Calculated properties

With r2SCAN meta-GGA, we obtain for In₃GaAs₄ in I4/mmm (pressure: 1 GPa) a change in volume of -1.311 %.
Calculations on TiTa4Cr5 in P4/mmm with DFT (PBEsol) yield a density of states within about 0.2 eV of the Fermi level of 1.222 states/eV per atom.
Calculations on NbW₃S₄Se₄ in P-6m2 (-1% equibiaxial strain in (0001)) with r²SCAN+D3(BJ) yield a volume of 19.2 Å³/atom.
With HSE06 hybrid DFT, we obtain for Cd₃GeS₃Te in Amm2 (with the lattice vectors of Cd₃SnS₃Te) a computed smallest direct gap of 1.021 eV.
Calculations on AlMn in P4/mmm (+2.4% biaxial strain in the (001) plane) with DFT (PBEsol) (remark: not the ground state) yield a density of states within about 0.4 eV of the Fermi level of 1.571 states/eV per atom, a largest spin moment on one atom of 1.707 μB, an energy relative to the unstrained cell of 8.143 meV/atom and a mean in-plane stress, positive in tension of 3.967 GPa. Experiment gives unstrained AlMn (τ, P4/mmm) an ordered moment of 1.94 μB (for Mn).
Calculations on C₃H₆N₈O₆ in P-1 (pressure: 1 GPa) with rVV10 (remark: without LO-TO splitting) yield a top optical phonon of 3492 cm-1.
Calculations on Y₃Pd₂Mg₄ in C2/m with r2SCAN meta-GGA yield a density of 4.464 g/cm³, a mean distance to the nearest neighbour of 2.860 Å, a lattice constant a of 14.28 Å, a lattice constant b of 3.873 Å, a lattice constant c of 9.754 Å and a β of the conventional cell of 127.3 °.
Calculations on SrNiGa₆ in P4/mmm with optPBE-vdW yield a volume of 19.3 Å³/atom.
With HSE06 hybrid DFT, we obtain for AlCuS₂ in R-3m a density of 3.454 g/cm³, a mean distance to the nearest neighbour of 2.216 Å, a lattice constant a of 3.539 Å, a lattice constant c of 20.56 Å and a mean distance from the Al site to its 6 nearest neighbours of 2.409 Å. When AlCuS2 (chalcopyrite, I-42d) is measured, the density is 3.47 g/cm³.
With PBE+U, we obtain for EuReNO2 in I4/mcm a volume of 12.6 Å³/atom.
Calculations on MnP-type palladium monogermanide in Pnma (-3.6% equibiaxial strain in (001)) with DFT (PBEsol) yield a volume of 15.4 Å³/atom. Experimentally, unstrained PdGe (Pnma) has a volume of 15.75 Å³/atom (diffraction).
Calculations on Hg2CdTe3 in P-3m1 with DFT-LDA yield an energy of formation of -0.15 eV/atom.
With DFT (PBEsol), we obtain for Mg₃Y₄Ga in P4/mmm an energy of formation of -0.24 eV/atom.
Calculations on Ge7Se6Te in C2/m (at 6 GPa) with DFT (PBEsol) yield a volume of 20.4 Å³/atom.
Calculations on Li₂TaBiO₆ in R3 (applied [0001]–[11-20] shear of +4.5%) with DFT (PBEsol) yield a median energy of the optical transitions of 5.455 eV, an energy relative to the unstrained cell of 6.576 meV/atom and a shear stress of 4.236 GPa.
With SOGGA, we obtain for PbHg₂MgTe₄ in R3m a volume of 36.5 Å³/atom.
Calculations on Ca₄ZnO₅ in I4 ((001) plane strained biaxially by +1.5%, remaining dimensions unchanged) with HSE06 hybrid DFT yield a mean distance to the nearest neighbour of 2.274 Å, a shortest distance from Zn to its first shell of neighbours of 2.054 Å and a longest distance from Zn to its first shell of neighbours of 2.295 Å.
Calculations on Cu₂SnTe₃ in Cc (chemically ordered, Cc) with r2SCAN meta-GGA yield an energy of formation of -0.18 eV/atom. As measured, Cu2SnTe3 (phase not stated) has a formation enthalpy of -118.7 kJ/mol (298 K, EMF).
With DFT (PBEsol), we obtain for Sr₃Nb₂O₈ in R-3m an energy of formation of -2.98 eV/atom.
With PET-OMat-S (machine-learned potential), we obtain for IrNi5 in C2/m (+1.6% uniaxial strain along [001]) a volume of 11.6 Å³/atom.
With PET-OMAD-S (machine-learned potential), we obtain for Pd₃In₂Sn₃ in R-3m (pressure: 10 GPa) a volume of 18.2 Å³/atom.
Calculations on Cs₂Ag₂HfSe₄ in C222 with r2SCAN meta-GGA yield a mean electron mass of 0.35 m_e.
With EAM (force field), we obtain for Co₅NiCu in I4mm a volume of 11.2 Å³/atom.
Calculations on Cu₂AuGaSe₄ in I-42m with PET-MAD-S 1.6 (machine-learned potential) yield an energy of formation of -0.29 eV/atom.